DFT-HSE06 gives As1 Mg1 Sb1 Zn2 (No. 12) a computed energy gap of 0.0 eV.

Measurements on unstrained ZnSnO3 (R-3) find an optical gap of 3.7 eV (at an unstated temperature, by optical absorption). DFT-HSE06 gives ilmenite-type ZnSnO3 ((0001) biaxial strain, ε = -3%) a computed energy gap of 3.6 eV.

MS0 gives Mo2 Ti2 Zr1 (No. 166) a computed energy gap of 0.0 eV.

HSE06+D3(BJ) predicts that Ga2 O11 Si4 (No. 2) has a computed energy gap of 5.6 eV.

DFT-HSE06 predicts that KScTeSe (P1) has a computed energy gap of 1.9 eV.

AM05 gives Li1 Na1 O2 (No. 187) a computed energy gap of 1.6 eV.

DFT-HSE06 gives Cu1 Sc4 Zr1 (No. 123) a computed energy gap of 0.0 eV.

rev-vdW-DF2 gives CoNiHg2 (P4/mmm) a computed energy gap of 0.0 eV.

DFT-HSE06 predicts that La3C (R-3m) has a computed energy gap of 0.0 eV.

revTPSS predicts that Ga1 Se2 Y3 (No. 71) ((001) biaxial strain, ε = +1%) has a computed energy gap of 0.0 eV.

B1WC gives Cd2 Cs2 Po2 S1 (No. 12) a computed energy gap of 1.8 eV.

r²SCAN0 predicts that Ga2 Ge1 Mg1 N4 (No. 6) (fixed MgAl2GeN4 cell) has a computed energy gap of 4.3 eV.

DFT-HSE06 predicts that CdHgS2 (I-42d) has a computed energy gap of 1.2 eV.

DD-RSH-CAM gives HgZn5Se2Te4 (P3m1) a computed energy gap of 1.5 eV.

DD-r²SCANH gives Ba5 P4 (No. 64) ((001) biaxial strain, ε = -1.5%) a computed energy gap of 1.7 eV.

DFT (LDA) gives Au1 Cu2 Sn1 (No. 156) a computed energy gap of 0.0 eV.

Measurements on Cd1 Se4 Zn3 (alloy, F-43m) find a band gap of 2.46 eV (film, 15 K, photoluminescence). DFT-PBEsol predicts that Cd1 Se4 Zn3 (No. 115) ((110) biaxial strain, ε = -1.5%) has a computed energy gap of 0.9 eV.

DFT-PBEsol gives GaAl6BN8 (P-4m2) (+2% biaxial strain in the (001) plane) a computed energy gap of 2.8 eV.

When unstrained Bi2Se3 (rhombohedral, R-3m) is measured, the band gap is 0.3 eV (single crystal). HSE06+D3(BJ) predicts that rhombohedral Bi2Se3 (ε_[11-20] = +2.4%, uniaxial) has a computed energy gap of 0.5 eV.

GW (G₀W₀@HSE06) gives Al1 Nb1 O4 (No. 216) (fixed AlVO4 cell) a computed energy gap of 7.8 eV.

DFT-HSE06 predicts that Al2 Ga1 In1 N4 (No. 160) ((0001) biaxial strain, ε = -1.2%) has a computed energy gap of 2.1 eV.

DFT-HSE06 gives AlB4N5 (I-4) (at 4 GPa) a computed energy gap of 5.4 eV.

DFT-PBEsol predicts that HfCu4Al3 (P4/mmm) has a computed energy gap of 0.0 eV.

DFT (LDA) gives Hg1 Sc8 Zn1 Zr2 (No. 139) (ε_[110] = +2%, uniaxial) a computed energy gap of 0.0 eV.

DFT-r2SCAN gives Nb8Ag3Pd (C2/m) a computed energy gap of 0.0 eV.

HISS predicts that Fr2CuAgS4 (Amm2) has a computed energy gap of 1.9 eV.

DFT-HSE06 predicts that Al1 As3 Ga4 Sb2 (No. 8) has a computed energy gap of 1.1 eV.

DFT-r2SCAN gives Nb6WAl (Pm-3) a computed energy gap of 0.0 eV.

DFT-r2SCAN predicts that Mo2 O4 Sr1 (No. 141) has a computed energy gap of 1.1 eV.

DD-RSH-CAM predicts that LiRuF6 (P312) has a computed energy gap of 7.7 eV.

DFT (LDA) predicts that TiRuWN3 (P-6) has a computed energy gap of 0.0 eV.

DD-RSH-CAM+SOC predicts that Ag2 O3 (No. 43) (ε_[001] = +3%, uniaxial) has a computed energy gap of 2.3 eV.